Simulation summary

At the r2SCAN+rVV10 level, GaCs2TeI3 (Amm2, no. 38) shows a cell volume per atom of 43 Å³/atom. At the r2SCAN level, GaIn4P5 (I-4, no. 82) shows a cell volume per atom of 25 Å³/atom. According to r2SCAN, Zn2Cu4Ru (R-3m, no. 166) has a cell volume per atom of 12 Å³/atom. At the r2SCAN level, iron monosilicide (FeSi) (Pm-3m, no. 221) shows a cell volume per atom of 10 Å³/atom. According to PBE+U, SrMn2O4 (Ama2) has a cell volume per atom of 12 Å³/atom. At the r2SCAN+rVV10 level, tetragonal MnCuAs (P4/nmm) shows a cell volume per atom of 15 Å³/atom. At the r2SCAN level, ThAuN (I4_1/amd, no. 141) shows a cell volume per atom of 21 Å³/atom. According to r2SCAN, BiPt5Y (R-3m, no. 166) has a cell volume per atom of 19 Å³/atom. According to r2SCANh, BaLiSb (P6_3/mmc, no. 194) has a cell volume per atom of 32 Å³/atom. As measured, it has a volume of 31.22 Å³/atom (293 K, diffraction). According to r2SCAN, Rh3MnNdB (P6/mmm, no. 191) has a cell volume per atom of 15 Å³/atom. According to r2SCAN, PtFe2 (I4/mmm, no. 139) has a cell volume per atom of 13 Å³/atom. At the r2SCAN level, Na2CdS2 (I41/acd) shows a cell volume per atom of 23 Å³/atom. At the r2SCAN+U level, Li4Mo5F19 (C2/m) shows a cell volume per atom of 12 Å³/atom. At the r2SCAN+rVV10 level, PdNiCs4O4 (C2/m, no. 12) shows a cell volume per atom of 19 Å³/atom. At the r2SCAN+U level, orthorhombic perovskite yttrium cobaltite shows a cell volume per atom of 10 Å³/atom. According to r2SCAN+D4, Se2Br3Cl (R3, no. 146) has a cell volume per atom of 32 Å³/atom. According to HSE06, PdBaNaH3 (P6_3/mmc, no. 194) has a cell volume per atom of 16 Å³/atom. At the r2SCAN level, GaIn2Au6 (P-62m, no. 189) shows a cell volume per atom of 18 Å³/atom. According to r2SCAN+rVV10, NiPCl8 (F-43m, no. 216) has a cell volume per atom of 27 Å³/atom. At the r2SCAN+U level, Co5Na3O8 (R-3m, no. 166) shows a cell volume per atom of 9 Å³/atom. At the HSEsol level, pyrite-type platinum diphosphide shows a cell volume per atom of 15 Å³/atom. In experiments on PtP2 (Pa-3), the volume is 15.40 Å³/atom (diffraction). According to r2SCAN+rVV10, SrSe11O23 (Pc, no. 7) has a cell volume per atom of 15 Å³/atom. At the r2SCAN+U level, Ni2F7 (Imma, no. 74) shows a cell volume per atom of 12 Å³/atom. According to r2SCAN, RhPdKF6 (R3, no. 146) has a cell volume per atom of 15 Å³/atom.